Computed values

Crystal, Symmetry, Case, Theory, Remark, Result, measured
orthorhombic Rh2Sn, "Pnma, orthorhombic", -, DFT-PBEsol, -, a-axis lattice constant 5.513 Å; b lattice parameter 4.203 Å; c 8.020 Å, "a = 5.52, b = 4.221, c = 8.209 Å (diffraction, on the paper's own axes)"
trigonal Al3P2As, "P3m1, trigonal", "(11-20) surface plane, 3.9 Å thick layer", DFT-r2SCAN, doubtful: it includes the strain energy of another functional's geometry, γ_surf 0.77 J/m^2, -
monoclinic Bi2InSbTe6, "Pm, monoclinic", -, r²SCAN+D3(BJ), doubtful, electron effective mass 0.22 m0, -
AgGaO2, I-42d, -, MACE-MPA-0 (machine-learned potential), -, polycrystalline shear modulus in the Voigt-Reuss-Hill approximation 13.17 GPa; Hill Young's modulus E_H 37.67 GPa; elastic tensor component C11 110.9 GPa; elastic tensor component C12 102.5 GPa; elastic tensor component C13 77.54 GPa; elastic tensor component C33 95.59 GPa, -
anatase HfO2, -, "neutral O vacancy (V(O)), 30-atom supercell, O-rich conditions", DFT-PBE, doubtful: it includes the strain energy of another functional's geometry, formation energy E_f 6.38 eV, -
tetragonal MgCdPb2O4, "I4mm, tetragonal", -, DFT (LDA), doubtful: it includes the strain energy of another functional's geometry, ΔH_f -1.49 eV atom⁻¹, -
monoclinic ZnS, "Cm, monoclinic", "Cu at the Zn position (Cu(Zn)) (site 5 of 5), 1/15 substitution", DFT-PBEsol, -, calculated maximum gap around the Fermi energy 1.798 eV; calculated HOMO-LUMO gap 0.000 eV, "undoped ZnS (phase not stated): band gap 3.54 eV (300 K, direct)"
orthorhombic AuIn2Sn2, "Fmm2, orthorhombic", -, DFT-PBEsol, -, volume per atom 23.9 Å³ per atom, -
trigonal Sn5SiGe6, "P31m, trigonal", -, DFT-PBEsol, -, volume per atom 27.1 Å³ per atom, -
orthorhombic Ta3Mo2, "Fmmm, orthorhombic", "(010) surface plane, 6.9 Å thick layer", BLYP, -, calculated band-gap energy 0.00 eV, -
orthorhombic Hf2TiC3, "Immm, orthorhombic", "N at the C position (N(C)) (site 1 of 2), 16.7% N doping", DFT-PBEsol, -, DOS within ~0.4 eV of E_F 0.179 states/eV per atom, -
TiMoSi2, -, "(100)-oriented film, ~8 Å thick, indexed on the ordered crystal's axes, outermost Ti replaced by Hf", DFT-r2SCAN, -, calculated band-gap energy 0.00 eV, -
ScInGaN3, P3m1, "(11-20) surface, 4.8 Å film", DFT-PBEsol, -, γ_surf 2.22 J/m^2, -
tetragonal Co3Ni, "P4/mmm, tetragonal", "(110) surface plane, 5.2 Å thick layer", DFT-PBEsol, -, DOS within ~0.2 eV of E_F 1.477 states/eV per atom; electron spin polarization in an energy window around E_F -81.49 %; largest on-site spin moment 1.844 μB, -
monoclinic CoPdNi2, "C2/m, monoclinic", -, MACE-MPA-0 (machine-learned potential), -, polycrystalline shear modulus in the Voigt-Reuss-Hill approximation 89.71 GPa; Hill Young's modulus E_H 232.9 GPa; ν (Hill average) 0.298; polycrystalline P-wave velocity 5.699 km s⁻¹; transverse acoustic velocity v_T in polycrystalline form 3.057 km s⁻¹; Debye temperature from elastic constants 441.2 K, -
monoclinic PdSeS, "P21/c, monoclinic", "(001) surface plane, 8.4 Å thick layer", DFT-PBEsol, -, γ_surf 0.61 J/m^2, -